Simulation summary

When rhombohedral MgZnSSe (R3m, #160) is calculated with r2SCAN meta-GGA, the direction-averaged hole mass mh (harmonic mean) is 0.463 m_e.

We ran DFT (PBEsol) on NbV4Co5 (P4/mmm) (on the lattice of NbV4Rh5) and found that its calculated band gap Eg is 0.00 eV.

When Hf2MnIr2NiAl2 (P-4m2) is calculated with r2SCAN meta-GGA, the second-order elastic constant C33 is 284.9 GPa, the second-order elastic constant C44 is 101.5 GPa, the Poisson's ratio (Hill) is 0.316, the polycrystalline longitudinal sound velocity is 5.005 km/s, the isotropic aggregate VS is 2.595 km/s and the elastic Debye temperature θD is 352.7 K.

We ran DFT (PBEsol) on trigonal CsHgGaF6 (P312, #149) (+3% shear strain between [11-20] and [1-100]) and found that its calculated Eg^dir is 3.255 eV.

In experiments on unstrained BaMn2As2 (tetragonal ThCr2Si2-type, I4/mmm), a = 4.169, c = 13.473 Å (single crystal, 293 K, single-crystal x-ray diffraction). We ran DFT (PBEsol) on tetragonal barium manganese arsenide (I4/mmm, #139) (+1% biaxial strain in the (100) plane) and found that its c-axis lattice parameter is 13.15 Å, its mass per unit volume is 6.209 g/cm³, its average nearest-neighbor distance is 2.644 Å, its d_min(Ba–first shell) is 3.404 Å, its maximum first-shell Ba–neighbour separation r_max is 4.050 Å and its out-of-plane strain normal to (100) is -0.552 %.

We ran GLLB-SC on cubic caesium lead chloride (-1% biaxial strain in the (001) plane) and found that its calculated Eg^dir is 3.344 eV.

When MnFe4Pt3 (Pmm2) is calculated with MACE-MPA-0 (machine-learned potential) (remark: not the ground state; without LO-TO splitting), the top zone-centre optical mode is 237 cm^-1.

When monoclinic ordered Ta1.5Nb0.5Ru (Pm, #6) is calculated with r2SCAN meta-GGA, the average volume per atom is 16.5 A^3/atom.